Computed values

Task: estimate the LDA result for ordered Sn₀.₅Ge₀.₅O [P4/nmm] ((001) plane strained biaxially by -3%).
Answer: lowest zone-center optical phonon frequency (negative if imaginary) 60.54 cm-1

Task: estimate the PBEsol result for HfZr₂VO₈ [I4̄2m].
Answer: V/N 10.8 Å³ per atom

Q: What does PBEsol give for ZrSn3Te8 [R-3m]?
A: The ρ is 6.559 g cm⁻³, the mean nearest-neighbour distance is 2.918 Å, the cell parameter a is 8.069 Å, the lattice constant c is 19.77 Å and the mean Te-site bond distance (CN = 3) is 2.958 Å.

Q: What does LDA give for TiGe [Fm-3m] (on the lattice of ZrGe)?
A: The density of states within about 0.2 eV of the Fermi energy is 0.371 states/eV per atom, the average vF is 3.253 10⁵ m/s, the shear modulus (VRH average) is 22.89 GPa, the E_VRH is 60.87 GPa, the elastic stiffness constant C11 is 129.6 GPa and the elastic stiffness constant C12 is 24.67 GPa.

Task: estimate the PET-OMAD-S (machine-learned potential) result for TlCu4Se3 [P4/mmm].
Answer: E_f -0.16 eV atom⁻¹

Q: What does MACE-MPA-0 (machine-learned potential) give for MnCoNi₆ [P4/mmm] (remark: without LO-TO splitting)?
A: The highest phonon wavenumber at q = 0 (without LO–TO splitting) is 256 cm-1.

Task: estimate the GW (G₀W₀@PBE) result for ScCuS₂ [P3m1].
Answer: theoretical Eg^dir 2.594 eV
When it is measured, the smallest direct gap is 2.3 eV (optical absorption).

Task: estimate the AM05 result for ordered PtGe₀.₅Si₀.₅ [Pmn2₁] ((010) plane strained biaxially by +1.5%).
Answer: density of states within about 0.2 eV of the Fermi energy 0.257 states/eV per atom